With PBEsol, we obtain for the (100) facet of tetragonal BaPbO3 (film thickness 9.0 Å) a theoretical smallest direct gap of 0.499 eV.

With PBE0@PBE, we obtain for the (100) facet of polar orthorhombic ZrO2 (film thickness 10.6 Å) a theoretical smallest direct gap of 6.392 eV. Experimentally, bulk ZrO2 (monoclinic, P21/c) has a smallest direct gap of 5.3 eV (electron energy loss spectroscopy).

Calculations on ordered Mg0.4Zn0.6S (R3m) with HSEsol yield a theoretical smallest direct gap of 3.477 eV.

Calculations on anosovite-type Ta3N5 with HSE06@PBE yield a theoretical smallest direct gap of 2.637 eV.

Calculations on Rb2SnO2 (P212121) with r2SCAN+D3(BJ) yield a theoretical smallest direct gap of 2.576 eV.

With PBE+D3(BJ), we obtain for the (001) facet of rock-salt RbCl (film thickness 16.3 Å) a theoretical smallest direct gap of 4.849 eV. When bulk RbCl (NaCl structure, Fm-3m) is measured, the band gap is 8.5 eV.

With PBE+D3(BJ), we obtain for a two-dimensional (2D) nanosheet of BiSbSeTe2 (C2/m) (thickness 1 layer) a theoretical smallest direct gap of 1.090 eV.

With HSE06@PBE, we obtain for the (110) surface of zinc-blende GaP (F-43m) (7.8 Å film) a theoretical smallest direct gap of 2.565 eV. Experimentally, bulk GaP (zincblende, F-43m) has a smallest direct gap of 2.78 eV (300 K, at zone centre).